rock-salt TiN (Fm-3m) was studied in GFN1-xTB (tight binding), where its volume per atom equals 9 Å³/atom. Experiment gives it a volume of 9.51 Å³/atom (diffraction). Within r²SCAN, A15 Nb3Sn is found to have a volume per atom of 19 Å³/atom. As measured, Nb3Sn (Pm-3n) has a volume of 18.42 Å³/atom (diffraction). zinc-blende AlAs was studied in GGA-PBE, where its volume per atom equals 23 Å³/atom. When it is measured, the volume is 22.67 Å³/atom (diffraction). Within DFT-LDA, rock-salt LaP (Fm-3m) (at 2 GPa) is found to have a volume per atom of 26 Å³/atom. Experimentally, LaP (Fm-3m) at ambient pressure has a volume of 27.18 Å³/atom (diffraction). Within WC, L12 YPd3 (Pm-3m) is found to have a volume per atom of 17 Å³/atom. In the lab, it shows a volume of 16.89 Å³/atom (diffraction). Within r²SCAN, Al (Fm-3m) (-1% uniaxial strain along [110]) is found to have a volume per atom of 16 Å³/atom. In experiments on unstrained Al (Fm-3m), the volume is 16.60 Å³/atom (diffraction). Within GGA-PBEsol, rock-salt PbTe is found to have a volume per atom of 33 Å³/atom. Experiment gives it a volume of 33.90 Å³/atom (diffraction). Within GGA-PBE, CaF2-type NiSi2 (-2.25% uniaxial strain along [001]) is found to have a volume per atom of 13 Å³/atom. When unstrained NiSi2 (Fm-3m) is measured, the volume is 13.17 Å³/atom (diffraction). C54-TiSi2 (at 8 GPa) was studied in PET-OMAD-S (machine-learned potential), where its volume per atom equals 13 Å³/atom. When TiSi2 (Fddd) at ambient pressure is measured, the volume is 14.14 Å³/atom (diffraction). 2H-SiC was studied in GGA-PBEsol, where its volume per atom equals 10 Å³/atom. As measured, SiC (P63mc) has a volume of 10.34 Å³/atom (diffraction). ZnCdSe2 (P-4m2) was studied in GGA-PBEsol, where its volume per atom equals 25 Å³/atom. TiWCuAl (F-43m) was studied in PET-MAD-S 1.6 (machine-learned potential), where its volume per atom equals 15 Å³/atom. NbTaW2 (P4/mmm) was studied in GGA-PBEsol, where its volume per atom equals 16 Å³/atom. Within GGA-PBE, D022 NbPd3 is found to have a volume per atom of 16 Å³/atom. As measured, NbPd3 (I4/mmm) has a volume of 15.01 Å³/atom (diffraction). B11 ZrAg (P4/nmm) (+1.2% uniaxial strain along [110]) was studied in MEAM (force field), where its volume per atom equals 20 Å³/atom. Experimentally, unstrained ZrAg (P4/nmm) has a volume of 19.85 Å³/atom (diffraction). NbAs (P63/mmc) was studied in BLYP, where its volume per atom equals 19 Å³/atom. In the lab, NbAs (I41md) shows a volume of 17.39 Å³/atom (diffraction). Li3Au (Fm-3m) (+1.5% uniaxial strain along [001]) was studied in SCAN, where its volume per atom equals 15 Å³/atom. In the lab, unstrained Li3Au (Fm-3m) shows a volume of 15.64 Å³/atom (diffraction). D022 TiAl3 (+1.5% biaxial strain in the (001) plane) was studied in EAM (force field) (remark: doubtful: it relaxed to a cell whose proportions differ from the given one's by over 8%), where its volume per atom equals 17 Å³/atom. NaAsCO (R3m) was studied in SCAN, where its volume per atom equals 29 Å³/atom. Within revPBE, B11 TiAg (P4/nmm) (+1.5% biaxial strain in the (001) plane) is found to have a volume per atom of 18 Å³/atom. Measurements on unstrained TiAg (P4/mmm) find a volume of 17.17 Å³/atom (diffraction). Within BLYP, BPSe4 (I-4) is found to have a volume per atom of 26 Å³/atom. Within GGA-PBEsol, PtAu (R-3m) is found to have a volume per atom of 16 Å³/atom. Within GGA-PBE, ZrTiN2 (P4/mmm) (1 + 1 superlattice) is found to have a volume per atom of 11 Å³/atom. zinc-blende ZnSe (at 3 GPa) was studied in GGA-PBEsol, where its volume per atom equals 21 Å³/atom. In experiments on ZnSe (F-43m) at ambient pressure, the volume is 22.76 Å³/atom (diffraction). PtCu (I41/amd) was studied in EAM (force field), where its volume per atom equals 13 Å³/atom. Within GGA-PBEsol, KLiBr2 (P4/mmm) is found to have a volume per atom of 29 Å³/atom. Within GGA-PBEsol, HfZrTi2N4 (Cmmm) is found to have a volume per atom of 11 Å³/atom. Within GGA-PBEsol, Mg2FeF6 (Fm-3m) is found to have a volume per atom of 11 Å³/atom. Within PBE+D3(BJ), cristobalite-type BPO4 (I-4) (at 1.5 GPa) is found to have a volume per atom of 10 Å³/atom. When BPO4 (I-4) at ambient pressure is measured, the volume is 10.38 Å³/atom (diffraction). Mo2AsB (P-6m2) was studied in GGA-PBEsol, where its volume per atom equals 13 Å³/atom. α-Li2O was studied in PET-MAD-S 1.6 (machine-learned potential), where its volume per atom equals 8 Å³/atom. Experiment gives Li2O (Fm-3m) a volume of 8.22 Å³/atom (diffraction). Within GGA-PBEsol, TaAgCo2 (P4/mmm) is found to have a volume per atom of 13 Å³/atom.